First-principles data

At the PW91 level, PtNi (#166) shows a net magnetization of 0.50 μB/atom. In the lab, PtNi (disordered, Fm-3m) shows a saturation moment per atom of 0.25 μB (disordered, vibrating sample magnetometer).
According to PET-MAD-S 1.6 (machine-learned potential), γ-Si3N4 (under 4 GPa) has an atomic volume of 8.1 Å3/atom. Experimentally, Si3N4 (P63/m) at ambient pressure has a volume of 10.42 Å³/atom (diffraction).
At the GGA-PBEsol level, GeBiSbS4 (#119) shows an atomic volume of 23.0 Å3/atom.
According to MACE-MPA-0 (machine-learned potential), CuGaCr4S8 (#216) (+2% [111] uniaxial strain) has an atomic volume of 18.0 Å3/atom.
At the optB88-vdW level, Fe2MnPtNi4 (Pmm2) (remark: not the ground state) shows a density of electronic states g(E) within roughly 0.2 eV on either side of the Fermi level of 0.963 states/eV per atom, a near-E_F spin polarization of -32.56 % and a largest atomic spin magnetic moment of 3.054 Bohr magnetons.
According to DFT-LDA, Mg2Ni (#140) (remark: without LO-TO splitting) has a highest Γ-point phonon frequency of 301 cm^-1.
At the PET-OMAD-S (machine-learned potential) level, WTiO4 (#65) (-3% [100] uniaxial strain) shows a strain energy E_s of 14.80 meV per atom and a uniaxial stress (tension positive) of -15.10 GPa.
According to RPBE, WCr3O8 (#6) has a density of electronic states g(E) within roughly 0.4 eV on either side of the Fermi level of 0.307 states/eV per atom, a near-E_F spin polarization of 75.28 % and a largest atomic spin magnetic moment of 2.601 Bohr magnetons.